First-principles data

[PBE+D3(BJ)] AlAsSe2Te2 [P-6m2]: formation energy = -0.13 eV per atom
[PBEsol+D3(BJ)] AlGaInAs3 [P3m1] (remark: doubtful: it includes the strain energy of another functional's geometry): formation energy = -0.23 eV per atom
[DFT-r2SCAN] wurtzite AlSb, under biaxial strain of -2.25% in the (10-10) plane (remark: without LO-TO splitting): highest zone-center phonon frequency = 341 cm⁻¹ [measured: unstrained AlSb (F-43m): highest zone-centre phonon 319 cm⁻¹ (infrared reststrahlen reflectivity)]
[DFT-PBEsol] Al2AsSb [P-4m2]: density of states within about 0.2 eV of the Fermi level = 0.373 states/eV per atom
[PET-OMat-S+D3(BJ) (machine-learned potential)] GaSc5N6 [P4/mmm], at the lattice parameters of Sc5InN6 (remark: without LO-TO splitting): highest zone-center phonon frequency = 644 cm⁻¹
[DFT-PBEsol] Mg5ZnO6 [Cmmm], +1% biaxial strain in the (001) plane: lowest optical phonon at the zone centre (negative if imaginary) = 163.3 cm⁻¹, mean electronic relative permittivity = 3.526, long-wavelength refractive index (mean over directions) = 1.878
[PET-OMat-S (machine-learned potential)] AlNbC2 [P63mc]: bulk modulus = 152 GPa
[PBE+U] CsMgCrF6 [Imma]: formation energy = -3.39 eV per atom
[PBE+D3(BJ)] PbSiP2 [P3m1], -0.5% biaxial strain in the (0001) plane: lattice constant a = 3.701 Å, lattice constant c = 8.469 Å, density = 4.912 g/cm³, mean distance to the nearest neighbour = 2.344 Å, shortest distance from Si to its first shell of neighbours = 2.205 Å, longest distance from Si to its first shell of neighbours = 2.335 Å
[DFT-r2SCAN] PtIrGe2 [Pmn2_1], 9 GPa: lattice constant a = 3.619 Å, lattice constant b = 5.498 Å, lattice constant c = 6.127 Å, density = 14.51 g/cm³, mean distance to the nearest neighbour = 2.450 Å, shortest distance from Ir to its first shell of neighbours = 2.460 Å
[rigid-ion Morse (force field)] tetragonal ZrO2, [110] axis strained uniaxially by +3% (remark: doubtful): volume = 11.2 Å³ per atom [measured: unstrained ZrO2 (P42/nmc): volume 11.16 Å³/atom (diffraction)]
[DFT-PBEsol] cubic TiS2: formation energy = -1.35 eV per atom [measured: TiS2 (P-3m1): formation enthalpy -407 kJ/mol (powder, thermochemical tables of Kubaschewski et al.)]
[PBE+D3(BJ)] ordered W0.75Mo0.25S2 [Imm2], -3% (010) biaxial strain, out-of-plane dimension fixed: calculated band gap = 0.84 eV [measured: W0.75Mo0.25S2 (alloy, P63/mmc): optical gap 1.9 eV (1 layer, reflectance contrast at room temperature)]
[PBE0@PBE] ordered ZnS0.75Se0.25 [P3m1], under biaxial strain of -1% in the (0001) plane: calculated smallest direct gap = 3.213 eV
[optB88-vdW] TaSnTe4 [P-6m2] (remark: without LO-TO splitting): highest zone-center phonon frequency = 192 cm⁻¹
[SevenNet-0 (machine-learned potential)] AuGaAl [F-43m], +3% biaxial strain in the (001) plane: energy relative to the unstrained cell = 4.078 meV/atom, mean in-plane stress, positive in tension = 1.367 GPa
[PBEsol+U] NbErO4 [I-4m2]: largest spin moment on one atom = 2.957 μB
[DFT-PBEsol] Nb3AsP2 [Cm], Cm ordering, 25% unlike pairs: formation energy = -0.99 eV per atom
[DFT-PBE] AlFeBi2O6 [R-3], under biaxial strain of +1% in the (0001) plane: volume = 12.1 Å³ per atom
[r²SCAN+rVV10] GaIn3Se3S [P3m1]: hole mass (harmonic mean over directions) = 0.273 m_e
[DFT-PBEsol] Zn2Cd2MgTe5 [Imm2], under biaxial strain of +2% in the (001) plane: mean electron effective mass = 0.09 electron masses
[MS2] Pt3S2Se4 [Cm]: density of states within about 0.2 eV of the Fermi level = 0.114 states/eV per atom
[DFT-PBEsol] Pb2SSe [P4/mmm], +3% uniaxial strain along [001]: lattice constant a = 4.236 Å, lattice constant c = 6.182 Å, density = 7.865 g/cm³, mean distance to the nearest neighbour = 2.995 Å, shortest distance from S to its first shell of neighbours = 2.995 Å, longest distance from S to its first shell of neighbours = 3.091 Å
[DFT-PBE] Si3C [R3m], 20 GPa: density of states within about 0.2 eV of the Fermi level = 0.331 states/eV per atom, mean Fermi velocity = 9.368 10⁵ m/s
[SevenNet-0 (machine-learned potential)] Ga2Fe3Mn3 [Amm2]: volume = 12.0 Å³ per atom
[LAK] MoTiN2 [P4/mmm]: density of states within about 0.2 eV of the Fermi level = 0.550 states/eV per atom, mean Fermi velocity = 5.444 10⁵ m/s
[revPBE+D3] Bi2SrSe4, two-dimensional (2D) nanosheet: mean in-plane Young's modulus of the sheet = 76.87 N/m
[DFT-PBEsol] MgSeO4 [Cmcm]: formation energy = -1.48 eV per atom [measured: MgSeO4 (phase not stated): formation enthalpy -968.51 kJ/mol, or -1.673 eV/atom (298 K)]
[LCBOP (force field)] C [Fd-3m], +3.6% biaxial strain in the (001) plane, other dimensions held: lowest optical phonon at the zone centre (negative if imaginary) = 781.9 cm⁻¹
[DFT-PBE] Hg6Mo [Fm-3m] (remark: doubtful): density of states within about 0.2 eV of the Fermi level = 0.370 states/eV per atom
[DFT (LDA)] trigonal Te [P3121], +1.2% biaxial strain in the (0001) plane: calculated band gap = 0.00 eV [measured: unstrained Te (P3121): band gap 0.32 eV (298 K)]
[DFT-PBEsol] VNb4C2N3 [Cm], under biaxial strain of -3% in the (001) plane: density of states within about 0.2 eV of the Fermi level = 0.460 states/eV per atom, energy relative to the unstrained cell = 38.75 meV/atom, mean in-plane stress, positive in tension = -20.70 GPa